Crystal & Space group & System & Theory & Remark & Result & experimental value \\
\hline
Bi3SbSeTe5 & Pm & - & PBE0@PBE & - & theoretical band gap 1.05 eV & - \\
NbBiCs4Br12 & R-3m & - & PBE & - & crystal density 3.968 g/cm^3; average nearest-neighbor distance 2.935 angstrom; lattice parameter along the a axis 8.099 angstrom; lattice parameter c 39.61 angstrom; mean distance between the Br site and its first-shell neighbors 2.719 angstrom & - \\
Heusler MnCo2Sb & Fm-3m & - & PBEsol & doubtful & DOS within ~0.2 eV of EF 0.546 states/eV per atom; spin polarization around the Fermi energy -16.64 % & - \\
Al2Zr5C3 & R-3m & - & SevenNet-l3i5 (machine-learned potential) & - & bulk modulus B 129 GPa & - \\
zinc-blende AlAs & F-43m & +0.75% biaxial strain in the (001) plane & GW (G0W0@PBE) & - & theoretical minimum vertical band gap 2.595 eV & unstrained AlAs (F-43m): smallest direct gap 3.0 eV (approximate) \\
Sn3SeTe2 & C2/m & -1.6% uniaxial strain along [010] & r2SCAN & - & longest Sn–X distance (X = first-shell neighbor) 3.205 angstrom; mean lateral strain ε_lat 0.499 % & - \\
PdInSi & I4mm & on the lattice of AuInSi & PBEsol & - & DOS within ~0.2 eV of EF 0.467 states/eV per atom; average Fermi velocity 8.500 10⁵ m/s & - \\
cubic perovskite lead titanium oxide & - & - & GW (G0W0@PBEsol) & - & theoretical minimum vertical band gap 3.107 eV & - \\
M′-neodymium orthotantalate & - & -1% biaxial strain parallel to (010) & PBEsol & - & V/N 12.8 Å³ per atom & unstrained NdTaO4 (C2/c): volume 13.06 Å³/atom (diffraction) \\
1T-titanium(IV) selenide & - & under biaxial strain of +1.6% in the (0001) plane, other dimensions fixed & rev-vdW-DF2 & - & DOS within ~0.2 eV of EF 0.298 states/eV per atom; average Fermi velocity 3.504 10⁵ m/s; E(ε) − E(0) 4.139 meV per atom; direction-averaged in-plane stress σip (positive for tension) 2.125 GPa & - \\
willemite-II trisilicon tetranitride & - & under biaxial strain of -4.5% in the (110) plane, other dimensions fixed & HSE06@PBE & - & theoretical band gap 5.35 eV & unstrained Si3N4 (amorphous): band gap 5.0 eV (approximate value) \\
HfRuSrBaO6 & F-43m & - & PBEsol & doubtful: it includes the strain energy of another functional's geometry & E_f -2.68 eV/atom & - \\